Computed values

CuZnPb4O6 (C2/m) (in the unit cell of Ba4ZnCuO6) was studied in PBEsol+DMFT, where its largest lasting magnetic moment of any d shell in the paramagnetic regime equals 0.787 μ_B and its instantaneous d-shell moment (maximum over sites) equals 0.927 μ_B. NaRhS2 (P-3m1) was studied in HSE06, where its calculated energy gap equals 2.14 eV. Within PET-OMat-S (machine-learned potential), NaAgHgGeSSe3 (P1) is found to have a Debye temperature from elastic constants of 157.3 K. Within r²SCAN, Ga7P4As2Sb (R3m) is found to have an enthalpy of formation of -0.42 eV/atom. Within GGA-PBEsol, FeCuBaYO5 (P4mm) (uniaxial strain ∥ [001]: +1%) (remark: not the ground state; without LO-TO splitting) is found to have a highest-frequency Γ mode without LO–TO splitting of 592 cm-1. Measurements on unstrained FeCuBaYO5 (alloy, P4/mmm) find a highest zone-centre phonon of 675 cm⁻¹ (300 K, Raman). Within r²SCAN+SOC, LaHfPd2 (P4/mmm) is found to have an average volume per atom of 21.2 Å^3/atom. IrV2C (R-3m) was studied in r²SCAN, where its ρλ figure of merit for basal-plane transport equals 5.968 10⁻¹⁶ Ω m² and its c-axis resistivity–mean free path product equals 19.12 10⁻¹⁶ Ω m². WAl2O6 (P-31m) was studied in r²SCAN (remark: without LO-TO splitting), where its highest-frequency Γ mode without LO–TO splitting equals 879 cm-1. Within PET-OMAD-S (machine-learned potential), CdPb5S6 (C2/m) is found to have an average volume per atom of 24.7 Å^3/atom. Zn2CdMg2Se5 (R3m) was studied in HSE06, where its calculated direct gap Eg,dir equals 2.185 eV. MoMnF6 (R-3) was studied in MVS, where its maximum local spin moment equals 4.545 μ_B. Within r²SCAN-L, Ge5Si (P3m1) (+1.6% uniaxial strain along [0001]) is found to have an average volume per atom of 22.9 Å^3/atom. VNaK2O8 (I-42m) was studied in r²SCAN, where its enthalpy of formation equals -1.38 eV/atom. Within vdW-DF-cx, WHf2Zr (P4/mmm) is found to have a N(E) within ~0.2 eV of EF of 1.423 states/eV per atom and an average electron speed at the Fermi level of 3.802 10⁵ m/s. Within GW (G0W0@r²SCAN), GaIn2NaCl4 (P2/m) is found to have a calculated direct gap Eg,dir of 2.693 eV. Within LDA, Ga3Rh2Pd (P4/mmm) is found to have a N(E) within ~0.2 eV of EF of 0.377 states/eV per atom. LiNbIrTl (F-43m) was studied in BLYP, where its harmonic mean of the directional hole effective masses equals 0.259 m₀, its G_Hill equals 33.17 GPa, its modulus of elasticity (Hill average) equals 91.85 GPa, its second-order elastic constant C11 equals 166.3 GPa and its second-order elastic constant C12 equals 115.5 GPa. Within optB88-vdW, AuPt (Pmmn) is found to have an average volume per atom of 16.9 Å^3/atom. ZnBa2F6 (P-3m1) (uniaxial strain ∥ [0001]: +1.5%) was studied in SevenNet-0 (machine-learned potential), where its strain-induced change in total energy equals 0.721 meV atom⁻¹ and its uniaxial stress σ (positive in tension) equals 1.010 GPa. Within r²SCAN, Mn2CoFe3 (P4/mmm) (10 GPa) (remark: doubtful; without LO-TO splitting) is found to have a highest-frequency Γ mode without LO–TO splitting of 334 cm-1. Within HISS, SnPb3Se4 (R-3m) (biaxially strained by -2% in the (0001) plane) is found to have a calculated energy gap of 0.17 eV. PbMgSeTe (R3m) was studied in r²SCAN (remark: without LO-TO splitting), where its highest-frequency Γ mode without LO–TO splitting equals 201 cm-1. MnZr3O (Pm-3m) (uniaxial strain ∥ [110]: -2%) was studied in PBEsol+U (remark: doubtful), where its average volume per atom equals 17.3 Å^3/atom. Within GGA-PBEsol, Cu2Ta (I4/mmm) is found to have a softest optical mode frequency at q = 0 (negative if unstable) of 141.7 cm-1. SnNiMo (P6_3/mmc) (in the unit cell of NbNiSn) was studied in r²SCAN, where its magnetization M equals 0.46 μ_B/atom. Within GGA-PBEsol, TlNaS2 (P-6m2) is found to have an average volume per atom of 25.3 Å^3/atom. Within BLYP, AgZn2BaGe (I4mm) (in the unit cell of BaMg2AgGe) is found to have a N(E) within ~0.2 eV of EF of 0.444 states/eV per atom. Sn2AuNi5 (Amm2) was studied in optB88-vdW (remark: doubtful: it includes the strain energy of another functional's geometry), where its enthalpy of formation equals 0.02 eV/atom. CdZnHgSe3 (Cc) (uniaxial strain ∥ [010]: -2%) was studied in r²SCAN, where its average volume per atom equals 26.6 Å^3/atom. TaScCa2O6 (R-3) was studied in GGA-PBEsol (remark: without LO-TO splitting), where its highest-frequency Γ mode without LO–TO splitting equals 819 cm-1. Al3Ga3InN7 (R3m) was studied in HSE06, where its calculated direct gap Eg,dir equals 2.085 eV. Within LDA, PGaSO6 (P312) is found to have a harmonic mean of the directional hole effective masses of 0.503 m₀.